rev-vdW-DF2 run on tetragonal F1 Pb2 S2 Tl1 in No. 139 finished: average volume per atom = 25 A^3/atom
DFT (r2SCAN) run on orthorhombic Br1 Mg1 N1 Zn1 in No. 51 finished: average volume per atom = 19 A^3/atom
r2SCAN+rVV10 run on trigonal As2 Cd1 Mg2 in No. 156 finished: average volume per atom = 21 A^3/atom
DFT (r2SCAN) run on tetragonal Bi1 Ti1 in No. 129 finished: average volume per atom = 25 A^3/atom
DFT (PBE) run on cubic Ba1 Pb3 in No. 221 finished: average volume per atom = 34 A^3/atom
DFT (r2SCAN) run on rhombohedral Cu3 Li1 S8 in No. 148 finished: average volume per atom = 16 A^3/atom
DFT (r2SCAN) run on tetragonal zirconium silicon telluride in No. 129 finished: average volume per atom = 23 A^3/atom [expt.: volume = 21.66 Å³/atom (295 K, diffraction)]
r2SCAN+rVV10 run on orthorhombic As2 Ba2 Hg1 in No. 36 finished: average volume per atom = 32 A^3/atom